Calculated properties

When LiZnPO4 (Cc) is measured, the volume is 11.97 Å³/atom (diffraction). When LiZnPO4 (I-4) is calculated with PBEsol+U, the average volume per atom is 11.7 Å^3/atom.
We ran DFT (PBEsol) on MgSeO4 (Pmn21) and found that its ε(0) is 7.3.